1. monoclinic AgSbS3 (C2/m, monoclinic): r²SCAN+D3(BJ) (remark: doubtful: it includes the strain energy of another functional's geometry) formation energy -0.19 eV per atom
2. tetragonal LaAuCuGa2 (P4/nmm, tetragonal): r²SCAN lattice constant a 4.356 Å, lattice constant c 10.24 Å, density 9.204 g/cm³, mean distance to the nearest neighbour 2.650 Å, shortest distance between two atoms 2.412 Å
3. Mn5Al (Cmmm), neutral Mn vacancy (site 2 of 3), 36-atom cell, Mn-rich: PET-OMat-S (machine-learned potential) formation energy 1.33 eV
4. Pt5CdP (P4/mmm), Al substituting for Cd, 1 in 4: optB88-vdW density of states within about 0.4 eV of the Fermi level 0.387 states/eV per atom
5. cubic Mg6Ga2N (Fm-3m, cubic), (111) surface, 9.9-Å-thick slab: PBEsol density of states within about 0.2 eV of the Fermi level 0.491 states/eV per atom
6. tetragonal ZrTiSn (I4/mmm, tetragonal): HISS density of states within about 0.2 eV of the Fermi level 0.356 states/eV per atom, spin polarisation near the Fermi level -12.81 %
7. ζ′-Au5Sn, gallium substitutional on gold (next to 10 Au and 2 Sn), 5% Ga-doped: r²SCAN (remark: doubtful) density of states within about 0.4 eV of the Fermi level 0.238 states/eV per atom
8. trigonal BaLaZn2Si2 (P-3m1, trigonal): r²SCAN+SOC formation energy -0.60 eV per atom
9. WC-type VN (P-6m2, hexagonal): r²SCAN volume 8.5 Å³ per atom; vs experimental value: VN (Fm-3m): volume = 8.77 Å³/atom (diffraction)
10. hexagonal CaVGe3 (P63/mmc, hexagonal), (10-10) surface, 21.3-Å-thick slab: PET-OMAD-S (machine-learned potential) surface energy 0.92 J/m²
11. cubic V2MoMn (F-43m, cubic), (110) surface, 6.2-Å-thick slab: WC density of states within about 0.2 eV of the Fermi level 1.243 states/eV per atom
12. tetragonal V3Mo2Ru (P4/mmm, tetragonal): PBEsol lowest optical phonon at the zone centre (negative if imaginary) 100.0 cm⁻¹
13. hexagonal CrCoGe (P63/mmc, hexagonal): HSE12s (remark: doubtful: the run may have ended in a false, metastable or unconverged electronic or spin state) density of states within about 0.4 eV of the Fermi level 0.455 states/eV per atom, spin polarisation near the Fermi level -14.17 %, largest spin moment on one atom 3.279 μB
14. hexagonal ScPt2Zn (P63/mmc, hexagonal): PBEsol bulk modulus 162 GPa
15. tetragonal Ta2WB2 (P4/mbm, tetragonal): r²SCAN lattice constant a 6.095 Å, lattice constant c 3.274 Å, density 15.49 g/cm³, mean distance to the nearest neighbour 2.232 Å, shortest distance between two atoms 1.913 Å
16. triclinic Cd2CuP2O8 (P-1, triclinic), (001) surface, 13.0-Å-thick slab: TM (remark: doubtful: it includes the strain energy of another functional's geometry) surface energy 0.49 J/m²
17. monoclinic ordered Mg0.5Zn0.5Ga2Se3Te (C2, monoclinic): vdW-DF-cx electron effective mass 0.14 electron masses
18. orthorhombic Hf3Ir2PdZnIn2 (Amm2, orthorhombic): PBEsol calculated band gap 0.00 eV
19. AlInN2 (P4/mmm): SevenNet-0 (machine-learned potential) bulk modulus 239 GPa
20. orthorhombic RbCu2I3 (Pnma, orthorhombic), strontium substitutional on rubidium, 1 in every 8 substituted: r²SCAN substitution energy 1.31 eV
21. Ir2Ni10CuAu3 (Pmmm): PBEsol (remark: doubtful) magnetic moment 0.20 μB per atom
22. BaCuCoF6 (C2), (100) surface, 8.4 Å film: HSE06 (remark: doubtful) electron affinity 5.76 eV
23. monoclinic YWN3 (C2/m, monoclinic), (010) surface, 3.6-Å-thick slab: SevenNet-0 (machine-learned potential) surface energy 0.95 J/m²
24. orthorhombic PtAl3 (Pnma, orthorhombic), (110) surface, 7.6-Å-thick slab: r²SCAN mean distance to the nearest neighbour 2.516 Å, distance between the film's outermost nuclei 6.045 Å, shortest distance between two atoms 2.432 Å